DFT results

With rMS-RPBEl, we obtain for A15 Mo<sub>3</sub>Si (Pm-3n, #223) ((001)-plane biaxial strain: +3%) a density of states within about 0.2 eV of the Fermi energy of 0.512 states/eV per atom.
With PBEsol, we obtain for TiFeO<sub>3</sub> (R-3c, #167) (remark: not the ground state) a density of states within about 0.2 eV of the Fermi energy of 0.485 states/eV per atom, a spin polarization ratio near the Fermi energy of -91.40 % and a maximum spin magnetic moment on a single atom of 3.494 μB. When TiFeO3 (R-3) is measured, the ordered moment is 4 μB (for Fe, approximate, neutron diffraction).
With r²SCAN, we obtain for Ca<sub>2</sub>CuGa<sub>3</sub>Al<sub>4</sub> (P-4m2, #115) a density of states within about 0.2 eV of the Fermi energy of 0.211 states/eV per atom, a Voigt–Reuss–Hill shear modulus of 38.65 GPa, a Young's modulus E in the Hill approximation of 97.74 GPa, a single-crystal elastic constant C11 of 122.0 GPa, a single-crystal elastic constant C12 of 40.26 GPa and a single-crystal elastic constant C13 of 36.45 GPa.
With r²SCAN, we obtain for HfRu<sub>3</sub>N<sub>4</sub> (C2/m, #12) a density of states within about 0.2 eV of the Fermi energy of 0.593 states/eV per atom.
With PBEsol, we obtain for MnInGe (I4mm, #107) a density of states within about 0.2 eV of the Fermi energy of 0.558 states/eV per atom, a mean carrier speed at the Fermi energy of 3.503 10⁵ m/s, a spin polarization ratio near the Fermi energy of 8.05 % and a maximum spin magnetic moment on a single atom of 1.869 μB.
With PBEsol, we obtain for W<sub>2</sub>Ir<sub>3</sub>Pt<sub>3</sub> (P-6m2, #187) a density of states within about 0.2 eV of the Fermi energy of 0.938 states/eV per atom.
Calculations on Pd3C (P6322) with HSE06 yield a density of states within about 0.2 eV of the Fermi energy of 0.301 states/eV per atom.
Calculations on Au<sub>4</sub>Ag<sub>2</sub>Cd<sub>3</sub> (C2/m, #12) ((010)-plane biaxial strain: -2.4%) with HLE17 yield a density of states within about 0.2 eV of the Fermi energy of 0.290 states/eV per atom.
With HSE06, we obtain for Hf<sub>6</sub>CoSe<sub>2</sub> (P-62m, #189) (uniaxially strained by +0.8% along [1-100]) a density of states within about 0.2 eV of the Fermi energy of 0.394 states/eV per atom, an energy difference ΔE with respect to the unstrained lattice of 0.607 meV per atom and a tension-positive uniaxial stress of 1.349 GPa.
Calculations on Sc<sub>4</sub>Ru (R-3m, #166) with PBEsol yield a density of states within about 0.2 eV of the Fermi energy of 1.148 states/eV per atom.
Calculations on TiAu<sub>4</sub> (I4/m, #87) (uniaxially strained by -1.5% along [110]) with r²SCAN (remark: doubtful: the average over energy may be far from the value at the Fermi level itself, and can even change the other way) yield a density of states within about 0.2 eV of the Fermi energy of 0.642 states/eV per atom.
Calculations on LaAu<sub>6</sub>Si<sub>2</sub> (P4/mmm, #123) ((001)-plane biaxial strain: -1.6%) with r²SCAN yield a density of states within about 0.2 eV of the Fermi energy of 0.352 states/eV per atom and an average in-plane normal stress (+ tensile, − compressive) of -0.442 GPa.
With r²SCAN, we obtain for LaTiNi<sub>2</sub>Ge<sub>2</sub> (P-3m1, #164) (+3% biaxial strain in (0001), no Poisson relaxation) a density of states within about 0.2 eV of the Fermi energy of 0.662 states/eV per atom, an energy difference ΔE with respect to the unstrained lattice of 29.20 meV per atom and an average in-plane normal stress (+ tensile, − compressive) of 8.469 GPa.
With r²SCAN, we obtain for CdAg<sub>3</sub> (P6<sub>3</sub>/mmc, #194) (lattice fixed to that of PdAg<sub>3</sub>) a density of states within about 0.2 eV of the Fermi energy of 0.233 states/eV per atom.
With LDA, we obtain for Ta<sub>2</sub>Mo<sub>3</sub>C<sub>2</sub>N<sub>3</sub> (P3m1, #156) a density of states within about 0.2 eV of the Fermi energy of 0.210 states/eV per atom.
With LDA, we obtain for MnAu<sub>2</sub> (I4/mmm, #139) a density of states within about 0.2 eV of the Fermi energy of 0.336 states/eV per atom, a mean carrier speed at the Fermi energy of 7.276 10⁵ m/s, a spin polarization ratio near the Fermi energy of -5.70 % and a maximum spin magnetic moment on a single atom of 3.578 μB. In experiments on MnAu2 (I4/mmm), the ordered moment is 3 μB (CaC2 type, for Mn).
Calculations on MoSi<sub>4</sub>C<sub>5</sub> (R3m, #160) with GFN1-xTB (tight binding) yield a density of states within about 0.2 eV of the Fermi energy of 0.159 states/eV per atom.
Calculations on Au<sub>5</sub>Cu<sub>3</sub> (I4mm, #107) (pressurized to 2 GPa) with EV93 yield a density of states within about 0.2 eV of the Fermi energy of 0.268 states/eV per atom.
Calculations on Pt<sub>2</sub>Al<sub>3</sub> (P-3m1, #164) (sheared by +1.5% between the [0001] and [1-100] axes) with r²SCAN yield a density of states within about 0.2 eV of the Fermi energy of 0.165 states/eV per atom, an energy difference ΔE with respect to the unstrained lattice of 0.959 meV per atom and a σ<sub>shear</sub> of 1.309 GPa.
With LDA, we obtain for Cd<sub>2</sub>PbSiAs<sub>4</sub> (I-42m, #121) a density of states within about 0.2 eV of the Fermi energy of 0.217 states/eV per atom.
With optB86b-vdW, we obtain for BaLi<sub>2</sub>Ga (R-3m, #166) a density of states within about 0.2 eV of the Fermi energy of 0.762 states/eV per atom and a mean carrier speed at the Fermi energy of 3.724 10⁵ m/s.
With AM05, we obtain for MgLa3O (Pm-3m) (at 2 GPa) a density of states within about 0.2 eV of the Fermi energy of 0.755 states/eV per atom.
Calculations on Mn3As (Cmcm) with PBEsol (remark: not the ground state) yield a density of states within about 0.2 eV of the Fermi energy of 0.854 states/eV per atom, a spin polarization ratio near the Fermi energy of 19.79 % and a maximum spin magnetic moment on a single atom of 2.867 μB.
Calculations on Sc<sub>4</sub>Bi<sub>3</sub>S (Cmmm, #65) with HISS yield a density of states within about 0.2 eV of the Fermi energy of 0.281 states/eV per atom.
Calculations on Ta<sub>7</sub>Pt (I4/mmm, #139) with SOGGA11 yield a density of states within about 0.2 eV of the Fermi energy of 0.708 states/eV per atom.
With LDA, we obtain for Hf<sub>2</sub>ZnC (P6<sub>3</sub>/mmc, #194) a density of states within about 0.2 eV of the Fermi energy of 0.619 states/eV per atom.
Calculations on In2CuMnS4 (Amm2) with r²SCAN yield a density of states within about 0.2 eV of the Fermi energy of 0.380 states/eV per atom, a spin polarization ratio near the Fermi energy of -53.64 % and a maximum spin magnetic moment on a single atom of 4.100 μB.
Calculations on Ce<sub>2</sub>CuRuSi<sub>2</sub> (P-4m2, #115) ((001)-plane biaxial strain: -0.75%) with r²SCAN yield a density of states within about 0.2 eV of the Fermi energy of 1.310 states/eV per atom, a spin polarization ratio near the Fermi energy of 49.66 % and a maximum spin magnetic moment on a single atom of 0.947 μB.
With HSE06, we obtain for CaLaRu<sub>4</sub>Ge<sub>4</sub> (P4/mmm, #123) a density of states within about 0.2 eV of the Fermi energy of 0.318 states/eV per atom.
Calculations on CsCl-type FeAl (sheared by +3% between the [001] and [110] axes) with LDA yield a density of states within about 0.2 eV of the Fermi energy of 1.138 states/eV per atom, a mean carrier speed at the Fermi energy of 3.195 10⁵ m/s, a spin polarization ratio near the Fermi energy of -54.84 %, a maximum spin magnetic moment on a single atom of 0.606 μB, an energy difference ΔE with respect to the unstrained lattice of 4.994 meV per atom and a σ<sub>shear</sub> of 4.791 GPa. When unstrained FeAl (Pm-3m) is measured, the ordered moment is 0 μB (for Fe).
With LDA, we obtain for DyPtPb (F-43m, #216) (remark: not the ground state) a density of states within about 0.2 eV of the Fermi energy of 5.626 states/eV per atom, a mean carrier speed at the Fermi energy of 0.548 10⁵ m/s, a spin polarization ratio near the Fermi energy of -82.59 % and a maximum spin magnetic moment on a single atom of 4.781 μB.
Calculations on B19 VPt (ε = +3.6% along [100], all other strain components zero) with LDA (remark: doubtful: the average over energy may be far from the value at the Fermi level itself, and can even change the other way) yield a density of states within about 0.2 eV of the Fermi energy of 0.993 states/eV per atom.